Calculated properties

compound & space group & case & method & remark & result & experiment \\
\hline
gallium aluminum nitride Ga$_5$AlN$_6$ & P3m1, #156 & -1.2% biaxial strain in the (0001) plane & PBEsol & - & average volume per atom 11.0 Å³ per atom & - \\
Sn$_4$S$_5$Se$_3$ & R3m, #160 & +0.8% biaxial strain in the (0001) plane & LDA & - & cell length a 7.417 Å; unit cell dimension c 18.12 Å; density 5.032 g/cm^3; ⟨d$_{NN}$⟩ 2.597 Å; distance from sulfur to the closest atom in its first coordination shell 2.560 Å; maximum distance from S to its first-shell neighbors 2.589 Å & - \\
Sn$_3$S$_2$Se$_4$ & P$\bar{3}$m1, #164 & - & PBE+D3(BJ) & - & density 5.536 g/cm^3; ⟨d$_{NN}$⟩ 2.672 Å; cell length a 3.783 Å; unit cell dimension c 17.82 Å; Sn-site bond length averaged over the 6 nearest neighbours 2.682 Å & - \\
lanthanum selenide LaSe & Fm$\bar{3}$m, #225 & on the lattice of LaS & r2SCAN & - & D(E) averaged from about 0.2 eV below to about 0.2 eV above E$_F$ 0.513 states/eV per atom; mean magnitude of the group velocity on the Fermi surface 7.858 10⁵ m/s & - \\
tin mercury sulfide SnHgS$_2$ & R3m, #160 & - & rev-vdW-DF2 & - & average volume per atom 26.2 Å³ per atom & - \\
tetragonal Ga2 Pd2 Sm1 & I4/mmm & - & MACE-MPA-0 (machine-learned potential) & doubtful: it relaxed to a cell whose proportions differ from the given one's by over 8% & average volume per atom 19.3 Å³ per atom & volume = 18.52 Å³/atom (298 K, diffraction) \\
calcite CaCO$_3$ & R$\bar{3}$c, #167 & - & PBE & - & harmonic average of the effective mass of holes over crystal directions 2.622 m0 & - \\
Ga$_2$SiTe & P3m1, #156 & - & PBE+D3(BJ) & - & cell length a 4.150 Å; unit cell dimension c 6.927 Å; density 4.744 g/cm^3; ⟨d$_{NN}$⟩ 2.493 Å; distance from tellurium to the closest atom in its first coordination shell 2.728 Å; maximum distance from Te to its first-shell neighbors 2.859 Å & - \\